Calculated properties

Within Stillinger-Weber (force field), STe₂Zn₃ (space group Cm, No. 8) (-3% biaxial strain in the (010) plane) is found to have a volume of 24.7 Å³/atom. Within PBE, Ba2HfZrO6 (space group P4/mmm) (+2.25% uniaxial strain along [001]) is found to have a volume of 15.2 Å³/atom. Measurements on unstrained CSi (R3m) find a volume of 10.33 Å³/atom (diffraction). Within PBE+D3, 4H-CSi (+0.8% uniaxial strain along [1-100]) is found to have a volume of 10.4 Å³/atom. As measured, In2Pt (Fm-3m) has a volume of 21.37 Å³/atom (diffraction). Within MS2, In₂Pt (space group Fm3̄m, No. 225) is found to have a volume of 21.4 Å³/atom. Within PET-OMAD-S (machine-learned potential), GeO₆Si₂ (space group C2, No. 5) (+2% uniaxial strain along [001]) is found to have a volume of 13.3 Å³/atom. MnSnSe3 (space group R3) was studied in MACE-MPA-0 (machine-learned potential), where its volume equals 24.9 Å³/atom. Ba₂InNbO₆ (space group P4/mmm, No. 123) was studied in r2SCAN, where its volume equals 14.5 Å³/atom. Within WC, ordered NiGe₀.₅Si₀.₅ (space group Pmc2₁, No. 26) (-3% biaxial strain in the (001) plane) is found to have a volume of 12.3 Å³/atom. Within PBE, O₆V₂Zn (space group C2, No. 5) (remark: doubtful: this method may have relaxed the cell to another structure than the given one) is found to have a volume of 14.3 Å³/atom. Within LAK, CrTiCN (space group Cm) (+2.4% uniaxial strain along [010]) is found to have a volume of 9.8 Å³/atom. Within rigid-ion Morse (force field), Ba₂O₉SrTi₃ (space group P4mm, No. 99) (+0.5% biaxial strain in the (100) plane) (remark: doubtful) is found to have a volume of 12.6 Å³/atom. Within PBE+D3, BiSb₃Te₆ (space group R3m, No. 160) (-1.2% uniaxial strain along [1-100]) is found to have a volume of 33.4 Å³/atom.